Computed values

Crystal	Symmetry	System	Theory	Remark	Result	experimental value
BTaO4	F-43m	-	LDA+U	-	calculated smallest direct gap 5.257 eV	-
AgAu	P4/nmm	-	HSE06	-	calculated band gap 0.0 eV	-
ScBiSe3	P21/m	-	PBEsol	-	electron effective mass 0.54 electron masses	-
MoN2	P-6m2	+1.5% biaxial strain in the (0001) plane	r2SCAN	-	calculated smallest direct gap 1.060 eV	-
Ba2LaHfO6	C2/m	-	LDA	doubtful: it includes the strain energy of another functional's geometry	formation energy -3.4 eV per atom	-
4H-Ag	P63/mmc	+1% biaxial strain in the (0001) plane	PET-OMAD-S (machine-learned potential)	-	volume 17 Å³ per atom	unstrained Ag (P63/mmc): volume = 18.04 Å³/atom (diffraction)
Cu2ZnI4	P-42m	-	AM05	-	formation energy -0.3 eV per atom	-
GaAl5N5P	P3m1	-	WC	-	density of states within about 0.4 eV of the Fermi level 0.086 states/eV per atom	-
WPd2Ag	P4/mmm	(001) biaxial strain, ε = +0.75%	HSE06	-	volume 16 Å³ per atom	-
ordered Sc0.5In0.5N	R3m	-	r2SCAN	-	volume 15 Å³ per atom	-
Ga2SSe2	Imm2	under biaxial strain of +2% in the (001) plane, other dimensions fixed	PBEsol	-	energy relative to the unstrained cell 4.455 meV/atom; mean in-plane stress, positive in tension 1.665 GPa	-
silver aluminum diselenide (AgAlSe2)	P3m1	(0001) biaxial strain, ε = -1%	B3PW91	-	calculated smallest direct gap 2.172 eV	unstrained AgAlSe2 (chalcopyrite, I-42d): band gap = 2.55 eV
rock-salt InSe	Fm-3m	-	PBEsol	without LO-TO splitting	highest zone-center phonon 101 cm⁻¹	InSe (γ (3R), R3m): highest zone-centre phonon = 225 cm⁻¹ (single crystal, A1 nonpolar mode, Raman scattering)
MnNi7	Fm-3m	-	vdW-DF-cx+SOC	-	density of states within about 0.2 eV of the Fermi level 1.239 states/eV per atom; largest spin moment on one atom 3.216 μB; largest orbital moment on one atom, in size 0.065 μB	-
MgBiO3	R-3	+2% biaxial strain in the (10-10) plane	WC	-	energy relative to the unstrained cell 7.422 meV/atom; mean in-plane stress, positive in tension 4.362 GPa	-
Cu4HfTe4	I-42m	-	r2SCAN	-	electron effective mass 0.63 electron masses	-